Calculated properties

Crystal; Symmetry; Case; Functional; Remark; Ionisation energy [eV]; lab value
LiIO3; P63; (10-10) surface, 9.4 Å film; vdW-DF-C09; -; 6.4; -
(112̄0) ordered Ga₀.₅Al₀.₅P surface; R3̄m; 3.8 Å thin film; r2SCAN; -; 5.3; -
S1 Se5 Zr3; P31m; 2D slab, 1 monolayer; r2SCAN+rVV10; -; 6.1; -
cobaltite (cobalt sulfarsenide); -; (0 1 0)-oriented surface, 16.5 Å thin film; HSE06; -; 5.5; -
As1 Sb1 Te3; Pnma; 2D slab, 1 monolayer; TASK; -; 4.7; -
(101̄0) H6 Hf1 K2 surface; P6̄2m; 21.7 Å thin film; r2SCAN; -; 4.1; -
(112̄0) ordered In₀.₂₅Ga₀.₇₅P₀.₂₅As₀.₇₅ surface; R3m; 8.1 Å thin film; SOGGA; -; 5.0; -
(112̄0) Ca1 Cu2 S2 surface; P3̄m1; 3.8 Å thin film; HSE06; -; 4.7; -
(1 1 0) Br1 Mg1 Sb1 Se2 surface; C2/m; 11.3 Å thin film; r2SCAN; -; 6.0; -
(112̄0) At1 Ba1 Bi1 Sr1 surface; R3m; 7.5 Å thin film; PBEsol; -; 3.3; -
CrBr2; P42/mnm; (001) surface, 3.7 Å film; vdW-DF-cx; -; 5.2; -
Ni1 O8 Pt3; R3̄m; 2D slab, 2-layer stack; HISS; -; 9.3; -
(0 0 1) Lu2 O5 Ti1 surface; Cmcm; 10.3 Å thin film; PBEsol; -; 4.5; -
(0 0 1) F1 In1 O3 Se1 surface; P1̄; 19.6 Å thin film; HSE06; -; 7.9; -
In5P2As3; I-4m2; (100) surface, 4.2 Å film; HISS; -; 5.8; -
ordered Hf₀.₅Zr₀.₅STe; -; 2D slab; HSE06; -; 5.4; -
(112̄0) Mg1 Pb1 S3 Sn1 surface; P3m1; 7.9 Å thin film; r2SCAN; -; 4.8; -
CsAuSe3; C2/c; (001) surface, 3.5 Å film; HISS+SOC; -; 5.7; -
Br2 Cd1 O2 Sn2; C2/m; 2D slab, 3-layer stack; rVV10; -; 5.9; -
(0 1 0) Bi2 Cl1 S4 Sc1 surface; C2/m; 3.9 Å thin film; r2SCAN; -; 6.9; -
(0 1 0) ordered Cd₀.₂₅Zn₀.₇₅Te surface; Cm; 10.9 Å thin film; HSE06; -; 5.7; -
(1 1 0) Ba2 Ca1 O6 Se1 surface; Fm3̄m; 11.5 Å thin film; PBEsol; -; 5.1; -
(0 0 1) ordered K₀.₅Li₀.₅CuCl₂ surface; I222; 12.0 Å thin film; rev-vdW-DF2; doubtful: the result may owe much to the strain of another method's geometry; 5.5; -
beryllium diphosphide (BeP₂); P4₁2₁2; (0 0 1)-oriented surface, 4.2 Å thin film; HSEsol; -; 5.9; -
(0 1 0) Ba2 Br2 C1 N2 surface; C2/m; 4.6 Å thin film; r2SCAN+SOC; -; 5.1; -
(1 0 0) Al6 P5 Sb1 surface; C2; 11.8 Å thin film; HISS; -; 6.0; -
Na3LaCl6; R-3; (11-20) surface, 14.0 Å film; PBEsol+D3(BJ); -; 6.6; -
(0 1 0) Au1 Ba2 N2 surface; C2/c; 4.3 Å thin film; PBEsol; -; 1.8; -
Pt1 S6 Sn2; C2/m; 2D slab, 1 monolayer; r2SCAN+D3(BJ); -; 6.6; -
zirconium diselenide (ZrSe₂); P6₃mc; 2D slab, 1 monolayer; LDA; -; 5.7; ZrSe2 (P-3m1): ionisation energy 6.12 eV (single crystal, (001) face, photoemission)
(1 1 0) Ag2 Sn1 Te3 surface; Cmc2₁; 20.2 Å thin film; r2SCAN; -; 5.1; -
(0 0 1) Cr1 La2 O6 surface; C2/c; 4.0 Å thin film; BEEF-vdW; -; 5.7; -